We ran r²SCAN+rVV10 on tetragonal PbCdBr₄ (space group I4₁/a, #88) and found that its bulk modulus is 34 GPa.
We ran r²SCAN+rVV10 on the (021) surface of Cu3BSe3 (space group Pnma) and found that its surface energy is 0.39 J/m².
When trigonal Ti₃C (space group P-3m1, #164) is calculated with r2SCAN, the formation energy is -0.51 eV per atom.
When H in an interstitial position in rhombohedral CaGa₂N₂ (space group R-3m, #166) is calculated with r2SCAN (remark: may include the filling of a band), the binding energy of one added H atom is -1.83 eV.
We ran r2SCAN on the (401) facet of monoclinic RhPd₆Ag₇Zn₆ (space group Cm, #8) and found that its surface energy is 1.09 J/m².
When monoclinic Rb₂CoWTe₂O₁₂ (space group C2/m, #12) is calculated with r²SCAN+U, the bulk modulus is 128 GPa.
We ran r2SCAN on a neutral N-site vacancy in cubic Ti₇NbN₈ (space group Fm-3m, #225) and found that its change of the net moment by a vacancy is 0.00 μB.
We ran r²SCANh on monoclinic Ba₃Si₂Te₂ (space group P2/c, #13) and found that its calculated least direct gap is 1.74 eV, its calculated band gap with spin-orbit coupling is 1.69 eV, its density is 4.18 g/cm³ and its energy above competing phases is 102 meV/atom.
When rhombohedral Ca₂AsI (space group R-3m, #166) is calculated with r²SCAN+rVV10, the bulk modulus is 36 GPa.
When H in an interstitial position in rhombohedral Be₃₂NiTe₃₂ (space group R3m, #160) is calculated with r²SCAN, against HSE06's band edges, the defect's donor level, below the conduction-band bottom is 1.22 eV, the defect's acceptor level, above the valence-band top is 0.87 eV, the defect's deepest level, from the nearer band edge is 0.87 eV and the formation energy of interstitial H⁺ at the valence-band top is 1.03 eV.
We ran r2SCAN on an isolated Cu impurity in monoclinic Hf₂Ta₄C₅ (space group C2/c, #15) and found that its heat of solution of Cu is 3.23 eV, its heat of solution of Cu at saturation is 3.23 eV, its change of volume by one atom of Cu is -1.4 Å³ and its excess of the heat at saturation over that from the element is 0.00 eV.
When Chevrel-phase CuMo₃S₄ (space group P-1, #2) is calculated with r2SCAN, the net magnetic moment is 0.00 μB per atom.
We ran BEEF-vdW against the same mixture relaxed again on tetragonal NiGa₂ (space group I4/mmm, #139) (compare: mixture) and found that its energy in BEEF-vdW above the mixture of its competing phases is 13 meV per atom.
We ran r²SCAN+rVV10 on tetragonal ordered CuSe₀.₂₅S₀.₇₅ (space group P4mm, #99) and found that its calculated band gap is 0.00 eV.
We ran r2SCAN on the (11-20) facet of rhombohedral ZnTi₂O₄ (space group R3m, #160) and found that its surface energy is 1.20 J/m².
When the (0001) surface of WS2 (space group P63/mmc) is calculated with r²SCAN+rVV10, the ionization potential is 5.53 eV. Measurements on WS2 (R3m) find an ionisation energy of 5.74 eV (film, 1 layer).
We ran r2SCAN on triclinic CaMg₃(TeO₃)₄ (space group P-1, #2) and found that its volume is 12.9 Å³ per atom.
When the (10-1) facet of monoclinic AgAuSe (space group C2/m, #12) is calculated with r2SCAN, the surface energy is 0.35 J/m².
We ran r2SCAN on Ti6Sn4W3MoO32 (space group P1) and found that its shear modulus is 31 GPa and its Young's modulus is 82 GPa.
We ran HSE06 on orthorhombic CaZr₂O₅ (space group Cmcm, #63) and found that its electronic permittivity is 3.52, its lowest optical vibration at Γ is 89 cm⁻¹ and its highest vibration at Γ, with the longitudinal shift is 807 cm⁻¹.
We ran HSE06 on Pd3As (space group I-4) and found that its volume is 15.2 Å³ per atom.
We ran DD-r²SCANH with spin-orbit coupling on CaSnAs2 (space group I-42d) and found that its excess of the least direct gap over the band gap by DD-r2SCANH is 0.00 eV.
When Be2GeSiN4 (space group Pmn21) is calculated with r2SCAN, the bulk modulus is 221 GPa.
When trigonal CaGaAlSiN₄ (space group P3₁, #144) is calculated with DD-r²SCANH with spin-orbit coupling, the excess of the least direct gap over the band gap by DD-r2SCANH is 0.03 eV.